Computed values

NiAs-type MoN [P63/mmc] (+1% uniaxial strain along [11-20]) was studied in PBEsol, where its DOS near E$_F$ (about ±0.2 eV) equals 0.466 states/eV per atom, its average electron speed at the Fermi level equals 6.943 10⁵ m/s, its strain energy equals 1.355 meV atom⁻¹ and its uniaxial normal stress (compression negative) equals 4.861 GPa.
HgZnSe2 [R3m] (+2% biaxial strain in the (0001) plane) was studied in PBEsol+D3(BJ), where its volume equals 25.1 Å³ per atom.
TaC [P3m1] (pressure: 4 GPa) was studied in r2SCAN, where its volume equals 13.7 Å³ per atom. In experiments on TaC (Fm-3m) at ambient pressure, the volume is 11.04 Å³/atom (diffraction).
Within r2SCAN, Mg$_2$CaAs$_2$ [P$\bar{3}$m1] is found to have a Debye temperature from elastic constants of 399.3 K.
Within rev-vdW-DF2, Mn2P2S3Se3 [Cm] is found to have a net magnetic moment μ of 0.00 μB per atom.
AlInScN$_3$ [I4mm] (+2% uniaxial deformation along [110], cell otherwise fixed) was studied in PET-OMAD-S (machine-learned potential), where its strain energy equals 4.197 meV atom⁻¹ and its uniaxial normal stress (compression negative) equals 5.909 GPa.
Within HSE03, TaCu$_3$Se$_2$Te$_2$ [Cmm2] is found to have a theoretical smallest valence-to-conduction band gap at the same k-point of 2.209 eV.
Gd$_2$O$_2$Te [I4/mmm] (same cell size and shape as La$_2$O$_2$Te) was studied in PBEsol, where its net magnetic moment μ equals 2.80 μB per atom.
InSn [P63/mmc] (+0.5% biaxial strain in the (11-20) plane) was studied in PBE+D3 (remark: doubtful), where its DOS near E$_F$ (about ±0.2 eV) equals 0.546 states/eV per atom and its average electron speed at the Fermi level equals 10.89 10⁵ m/s.
CuTe [Fm$\bar{3}$m] was studied in PBE, where its DOS near E$_F$ (about ±0.2 eV) equals 0.524 states/eV per atom and its average electron speed at the Fermi level equals 9.056 10⁵ m/s.
Within optB88-vdW, Ru$_2$NbTi [Fm$\bar{3}$m] is found to have a volume of 15.3 Å³ per atom.
Sr2CrVO6 [P4/mmm] was studied in PBEsol+U (remark: not the ground state), where its net magnetic moment μ equals 0.30 μB per atom.
Within r2SCAN, HgKI$_3$ [Pm$\bar{3}$m] is found to have a volume of 42.8 Å³ per atom. Experimentally, HgKI3 (Pna21) has a volume of 46.80 Å³/atom (diffraction).
A sheet of GeSb2Se4 was studied in HSEsol, where its theoretical smallest valence-to-conduction band gap at the same k-point equals 0.599 eV.
Within CHGNet 0.3.0 (machine-learned potential), Ruddlesden-Popper TiSr$_2$O$_4$ (pressure: 4 GPa) is found to have a volume of 13.5 Å³ per atom. Measurements on TiSr2O4 (I4/mmm) at ambient pressure find a volume of 13.58 Å³/atom (diffraction).
Within SevenNet-l3i5 (machine-learned potential), Co$_3$FeLa$_4$Si$_4$ [I$\bar{4}$2m] is found to have a volume of 20.5 Å³ per atom.
TiHfN [Cmmm] (-1.5% uniaxial deformation along [100], cell otherwise fixed) was studied in PBEsol, where its DOS near E$_F$ (about ±0.2 eV) equals 0.453 states/eV per atom, its strain energy equals 3.918 meV atom⁻¹ and its uniaxial normal stress (compression negative) equals -6.122 GPa.
Within PBEsol, rutile TiO$_2$ (biaxially strained by +1.5% in the (110) plane) is found to have a strain energy of 8.511 meV atom⁻¹ and an average in-plane normal stress (+ tensile, − compressive) of 8.497 GPa.
Within PET-OMat-S (machine-learned potential), K2TiF6 [P-3m1] is found to have a volume of 15.6 Å³ per atom. Experiment gives it a volume of 14.63 Å³/atom (diffraction).
hcp Zn (pressure: 2 GPa) was studied in vdW-DF-cx, where its DOS near E$_F$ (about ±0.2 eV) equals 0.167 states/eV per atom and its average electron speed at the Fermi level equals 14.89 10⁵ m/s.
Within PBEsol, ZrO$_2$ [Pca2$_1$] (+1% biaxial strain in (001), no Poisson relaxation) is found to have a hole effective mass m$_h$* harmonically averaged over directions of 1.907 m0, a strain energy of 3.482 meV atom⁻¹ and an average in-plane normal stress (+ tensile, − compressive) of 4.839 GPa.
CSi3O8 [C2/m] was studied in PBE, where its heat of formation equals -1.73 eV/atom.
Ni$_7$Fe$_3$Mn$_2$ [Fmmm] (biaxially strained by -0.5% in the (001) plane) was studied in PBEsol, where its DOS near E$_F$ (about ±0.4 eV) equals 1.134 states/eV per atom, its spin polarisation of the electronic states near the Fermi level equals -3.99 %, its highest spin moment of any atom equals 2.724 Bohr magnetons, its strain energy equals 0.694 meV atom⁻¹ and its average in-plane normal stress (+ tensile, − compressive) equals -2.032 GPa.
Within PBEsol, TaGe [F-43m] (remark: doubtful: the cell is unstable against strain in DFT) is found to have a c$_{11}$ of 104.9 GPa, a c$_{12}$ of 93.83 GPa and a c$_{44}$ of -15.24 GPa.
Co$_{22}$MgC$_6$ [Fm$\bar{3}$m] was studied in PBE, where its lattice parameter along the a axis equals 10.34 Å.
Within MACE-MPA-0 (machine-learned potential), B2 TiZn [Pm-3m] (started as Pmma) is found to have a compression modulus of 108 GPa.
Within PBEsol, BaFI [P4/nmm] (same cell size and shape as BaFBr) (remark: without LO-TO splitting) is found to have a top zone-centre optical mode of 276 cm⁻¹.
ordered Ta$_{0.5}$Nb$_{0.5}$As$_{0.25}$P$_{0.75}$ [Cm] was studied in optB88-vdW (remark: doubtful), where its DOS near E$_F$ (about ±0.2 eV) equals 0.132 states/eV per atom.
Within r2SCAN, Ir$_2$Co [P$\bar{3}$m1] is found to have a DOS near E$_F$ (about ±0.2 eV) of 0.943 states/eV per atom, an average electron speed at the Fermi level of 4.884 10⁵ m/s, a spin polarisation of the electronic states near the Fermi level of -21.56 % and a highest spin moment of any atom of 1.822 Bohr magnetons.
SnPb$_2$I$_6$ [P$\bar{3}$m1] (biaxially strained by +3% in the (0001) plane) was studied in LDA (remark: without LO-TO splitting), where its top zone-centre optical mode equals 147 cm⁻¹.
TaInC$_2$ [P6$_3$mc] was studied in PBE (remark: doubtful: it includes the strain energy of another functional's geometry), where its heat of formation equals 0.45 eV/atom.
ordered Hf$_{0.5}$Zr$_{0.5}$O$_2$ [P2$_1$] (+3.6% biaxial strain in (010), no Poisson relaxation) was studied in SevenNet-l3i5 (machine-learned potential), where its strain energy equals 35.97 meV atom⁻¹ and its average in-plane normal stress (+ tensile, − compressive) equals 12.11 GPa.